DFT results

## Ga1 In2 N1 Sb2 (space group P3m1)
GGA-PBEsol results
volume per atom: 26 Å³ per atom

## cubic LaFeO$_{3}$ (space group Pm$\bar{3}$m), at a pressure of 2.5 GPa
PBEsol+U results
remark: doubtful
volume per atom: 12 Å³ per atom
lab value: LaFeO3 (Pnma) at ambient pressure: volume 12.14 Å³/atom (275 K, diffraction)

## 4H-GaN, initial structure: P63mc
PBE+D3(BJ) results
volume per atom: 11 Å³ per atom

## Cs1 O6 V2 Y1 (space group P4/mmm)
PET-OMat-S (machine-learned potential) results
volume per atom: 12 Å³ per atom

## B1 C1 Nb4 O2 (space group P$\bar{3}$m1)
SevenNet-0 (machine-learned potential) results
volume per atom: 12 Å³ per atom

## In2 N4 Sc1 Y1 (space group Pmm2), Pmm2 ordered phase, 46% dissimilar pairs
PET-OMat-S (machine-learned potential) results
volume per atom: 13 Å³ per atom

## Hf1 Ni1 Si1 (space group F$\bar{4}$3m), -1.5% biaxial strain parallel to (001)
GGA-PBE results
volume per atom: 16 Å³ per atom

## Ga2 In1 O6 Sc1 (space group R3), +2.4% biaxial strain parallel to (0001)
GGA-PBEsol results
volume per atom: 11 Å³ per atom

## Al2 Co1 Ru1 (space group Fm$\bar{3}$m)
GGA-PBEsol results
volume per atom: 12 Å³ per atom

## Bi5 Sb1 Se3 Te3 (space group P3m1)
GFN1-xTB (tight binding) results
volume per atom: 28 Å³ per atom

## hexagonal GeSb$_{4}$Te$_{7}$ (space group P$\bar{3}$m1)
DFT-LDA results
volume per atom: 30 Å³ per atom

## O9 Sn2 Sr3 Zr1 (space group Cmmm), +1% biaxial strain parallel to (010)
GGA-PBEsol results
volume per atom: 14 Å³ per atom

## Nb1 Ru3 Ta1 Ti1 (space group Pmm2)
PET-OMAD-S (machine-learned potential) results
volume per atom: 15 Å³ per atom

## Al3 As2 Ga2 P3 (space group Cm), -4.5% biaxial strain parallel to (100)
GGA-PBE results
volume per atom: 21 Å³ per atom

## O6 Si2 Sn1 (space group C2), at a pressure of 16 GPa
AM05 results
volume per atom: 10 Å³ per atom

## N2 O1 Ti2 (space group Cmc2$_{1}$)
SevenNet-0 (machine-learned potential) results
volume per atom: 16 Å³ per atom

## ordered InSe$_{0.5}$S$_{0.5}$ (space group P$\bar{6}$m2)
PBE+D3(BJ) results
volume per atom: 28 Å³ per atom

## θ-Al2O3 (space group C2/m), +4.5% uniaxial strain along [010]
rigid-ion Morse (force field) results
volume per atom: 9 Å³ per atom
lab value: unstrained Al2O3 (C2/m): volume 9.37 Å³/atom (diffraction)

## Nb1 S8 W3 (space group P$\bar{6}$m2), -1% biaxial strain parallel to (0001)
DFT-LDA results
volume per atom: 17 Å³ per atom

## C2 Hf1 Ta1 (space group R$\bar{3}$m), +1.6% axial strain in the [1$\bar{1}$00] direction
GGA-PBE results
volume per atom: 12 Å³ per atom

## Zn3CrAlO6 (space group R3m)
PBE+U results
volume per atom: 11 Å³ per atom

## Mo5 N6 Ta1 (space group C2/m), -2.4% axial strain in the [010] direction
GGA-PBEsol results
volume per atom: 10 Å³ per atom

## Cd2 S3 Se1 Zn2 (space group P3m1)
GGA-PBEsol results
volume per atom: 23 Å³ per atom

## L11 NiCu
EAM (force field) results
volume per atom: 11 Å³ per atom